Computed values

Crystal; Symmetry; System; Functional; Remark; Result; observed
chalcopyrite magnesium silicon nitride; I-42d; biaxially strained by +1.2% in the (001) plane; LAK; -; "mh* (harmonic average over directions) 1.513 m_0; elastic strain energy 1.892 meV per atom; average in-plane stress (tensile positive) 2.373 GPa"; -
AgAlSiTe4; I-4; +2.4% axial strain along [001] at fixed cross-section; DFT (LDA); doubtful; mh* (harmonic average over directions) 0.297 m_0; -
Y2GdScS6; C2/m; -; DFT-PBEsol; -; "mh* (harmonic average over directions) 0.546 m_0; highest spin moment of any atom 6.766 Bohr magnetons"; -
CsYCdCl6; P312; -; DFT-PBEsol; doubtful; mh* (harmonic average over directions) 5.564 m_0; -
Bi2YInO6; Pc; -; DFT (r2SCAN); doubtful; mh* (harmonic average over directions) 2.217 m_0; -
lanthanum zirconate; Fd-3m; biaxially strained by +2.4% in the (111) plane; r2SCAN+SOC; doubtful; mh* (harmonic average over directions) 0.857 m_0; -
C6H9N5Pd; P-1; -; rVV10; doubtful; mh* (harmonic average over directions) 4.164 m_0; -
Ag2SiSSe2; Cmc2_1; -; DFT-PBEsol; -; mh* (harmonic average over directions) 0.766 m_0; -
Nb2Re2S7Te; Pm; uniaxial strain ∥ [010]: +1.5%; optB86b-vdW; -; mh* (harmonic average over directions) 1.093 m_0; -
BaSrTl4Se4; P2/m; -; r2SCAN+rVV10; -; mh* (harmonic average over directions) 0.344 m_0; -
cesium lead bromide; P4/mbm; uniaxial strain ∥ [001]: -3%; DFT (LDA); -; mh* (harmonic average over directions) 0.198 m_0; unstrained CsPbBr3 (Pnma): hole mass 0.26 m_e (angle-resolved photoelectron spectroscopy)
PbZrO3; Amm2; +3% shear strain between [100] and [010]; DFT (r2SCAN); -; "mh* (harmonic average over directions) 0.611 m_0; elastic strain energy 2.979 meV per atom; shear stress 2.167 GPa"; -